Computed values

Q: What does r2SCAN+D4 give for LiLuC<sub>2</sub>O<sub>6</sub> (space group R-3) (+2.4% uniaxial deformation along [0001], cell otherwise fixed)?
A: The elastic strain energy is 1.740 meV/atom and the applied uniaxial stress (σ > 0 for tension) is 2.192 GPa.

Q: What does r2SCAN give for FePd<sub>4</sub>Au (space group Pmmm)?
A: The magnetization M is 0.71 μB/atom.

Q: What does PET-OMat-S (machine-learned potential) give for ZrIrZnIn (space group F-43m) (+2% uniaxial strain along [110])?
A: The elastic strain energy is 1.082 meV/atom and the applied uniaxial stress (σ > 0 for tension) is 1.124 GPa.

Q: What does PET-OMat-S (machine-learned potential) give for ScRh<sub>2</sub>PtB (space group P4/mmm)?
A: The lowest zone-center optical phonon frequency (negative if imaginary) is 85.49 1/cm.

Q: What does HSE06 give for HfTi2SiC4 (space group P3m1)?
A: The calculated band gap is 1.38 eV.

Q: What does MACE-MPA-0 (machine-learned potential) give for LiAgPb2Br6 (space group R3)?
A: The atomic volume is 31.9 Å³/atom.

Experiment gives SrMoO4 (I41/a) a formation enthalpy of -1561.1 kJ/mol (298 K).
Q: What does r2SCAN+rVV10 give for SrMoO<sub>4</sub> (space group P2<sub>1</sub>/m) (remark: doubtful: it includes the strain energy of another functional's geometry)?
A: The formation enthalpy is -2.75 eV atom⁻¹.

Measurements on SiO2 (P42/mnm) find an optical gap of 8.75 eV (single crystal, 290 K, optical absorption threshold).
Task: estimate the DD-RSH-CAM result for orthorhombic tridymite (SiO<sub>2</sub>) (space group C222<sub>1</sub>).
Answer: calculated minimum direct energy gap 11.02 eV

Task: estimate the rVV10 result for ordered HfS<sub>1.25</sub>Te<sub>0.75</sub> (space group Pm).
Answer: DOS within ~0.4 eV of E<sub>F</sub> 0.165 states/eV per atom, polycrystalline shear modulus in the Voigt-Reuss-Hill approximation 19.71 GPa, E<sub>VRH</sub> 49.12 GPa and polycrystalline Poisson's ratio ν (Hill average) 0.246

Q: What does PET-OMat-S (machine-learned potential) give for TiRu<sub>2</sub>NiAl<sub>2</sub> (space group Cmmm)?
A: The lowest zone-center optical phonon frequency (negative if imaginary) is 156.8 1/cm.

Q: What does PET-MAD-S 1.6 (machine-learned potential) give for ordered In<sub>0.5</sub>Al<sub>0.5</sub>N (space group P3m1) ((11-20) biaxial strain, ε = -0.5%)?
A: The elastic strain energy is 0.635 meV/atom and the average in-plane normal stress (+ tensile, − compressive) is -1.627 GPa.

Task: estimate the PBEsol result for YScAsTe (space group R3m).
Answer: formation enthalpy -1.44 eV atom⁻¹